{"formula": "A15 Nb3Si", "sg": "Pm-3n", "xc": "DFT (r2SCAN)", "volume [A^3/atom]": 16.6, "experiment": "Nb3Si (Pm-3m): volume 18.79 Å³/atom (diffraction)"}
{"formula": "WMo3S8", "sg": "Pmm2", "xc": "MACE-MPA-0+D3(BJ) (machine-learned potential)", "volume [A^3/atom]": 17.9}
{"formula": "trigonal Mo2 S3 Se5 W2", "sg": "P3m1", "case": "+0.8% (0001) biaxial strain", "xc": "PBE+D3(BJ)", "volume [A^3/atom]": 19.1}
{"formula": "CrCo2Al", "sg": "Fm-3m", "case": "+1% biaxial strain in the (111) plane", "xc": "MACE-MPA-0 (machine-learned potential)", "volume [A^3/atom]": 11.8}
{"formula": "TiSi7C8", "sg": "P3m1", "xc": "PET-OMat-S (machine-learned potential)", "volume [A^3/atom]": 10.8}
{"formula": "alpha-CuInSe2", "case": "+2.4% uniaxial strain parallel to [110]", "xc": "PET-OMat-S (machine-learned potential)", "volume [A^3/atom]": 25.6, "experiment": "unstrained CuInSe2 (I-42d): volume 24.24 Å³/atom (diffraction)"}
{"formula": "tetragonal Ge1 Hf1 O4", "sg": "P-4m2", "xc": "PET-OMat-S (machine-learned potential)", "volume [A^3/atom]": 10.9, "experiment": "Ge1 Hf1 O4 (I41/a): volume 10.34 Å³/atom (diffraction)"}
{"formula": "tetragonal C2 Fe1 Nd1", "sg": "P41", "xc": "DFT (PBE)", "volume [A^3/atom]": 13.2}
{"formula": "tetragonal K1 O6 Sc1 Ti2", "sg": "I-42m", "case": "P = 6 GPa", "xc": "DFT (PBEsol)", "volume [A^3/atom]": 10.6}
{"formula": "monoclinic Ge1 O7 Si1 Y2", "sg": "Cm", "xc": "MACE-MPA-0 (machine-learned potential)", "volume [A^3/atom]": 14.0}
{"formula": "monoclinic Ge1 Si7", "sg": "Cm", "xc": "Tersoff (force field)", "volume [A^3/atom]": 20.3}
{"formula": "orthorhombic Hf1 N4 Nb2 W1", "sg": "Pmm2", "case": "+0.5% (001) biaxial strain", "xc": "DFT (PBEsol)", "volume [A^3/atom]": 10.6}
{"formula": "trigonal Mo1 Se1 Te3 Ti1", "sg": "P3m1", "xc": "rev-vdW-DF2", "volume [A^3/atom]": 25.0}
{"formula": "GaPO4", "sg": "I-4", "case": "+3.6% uniaxial strain along [110]", "xc": "DFT (PBEsol)", "volume [A^3/atom]": 15.4, "experiment": "unstrained GaPO4 (P3121): volume 12.60 Å³/atom (173 K, diffraction)"}
{"formula": "rhombohedral Cu5 Ni2", "sg": "R-3m", "xc": "SevenNet-0 (machine-learned potential)", "volume [A^3/atom]": 11.4}
{"formula": "tetragonal Mo1 N1 Ti1", "sg": "I-4m2", "case": "+1.6% (001) biaxial strain", "xc": "DFT (PBE)", "volume [A^3/atom]": 12.2}
{"formula": "monoclinic C1 N2 Nb1 Ta2", "sg": "Pm", "xc": "PET-OMat-S (machine-learned potential)", "volume [A^3/atom]": 11.8}
{"formula": "hexagonal In2 Mg1 P1 Sb1", "sg": "P63mc", "xc": "DFT (PBE)", "volume [A^3/atom]": 26.9}
{"formula": "orthorhombic Eu1 Rh2 Zn10", "sg": "Cmcm", "xc": "PBE+U", "volume [A^3/atom]": 16.4}
{"formula": "monoclinic Al5 As6 In1", "sg": "Cm", "xc": "DFT (PBEsol)", "remark": "doubtful", "volume [A^3/atom]": 23.7}
{"formula": "trigonal Ge1 Si1 Sn2", "sg": "P3m1", "case": "+1% uniaxial strain parallel to [0001]", "xc": "PET-OMAD-S (machine-learned potential)", "volume [A^3/atom]": 27.7}
{"formula": "rhombohedral Bi3 Sn3 Th2", "sg": "R-3m", "case": "-3% uniaxial strain parallel to [0001]", "xc": "DFT (PBEsol)", "volume [A^3/atom]": 27.2}
{"formula": "GeSi5N8", "sg": "R-3m", "case": "+1.5% biaxial strain in the (0001) plane", "xc": "PET-OMat-S+D3(BJ) (machine-learned potential)", "volume [A^3/atom]": 8.8}
{"formula": "Bi2Te3-type In2Te3", "sg": "R-3m", "xc": "r2SCAN+D4", "volume [A^3/atom]": 31.1, "experiment": "In2Te3 (F-43m): volume 35.18 Å³/atom (diffraction)"}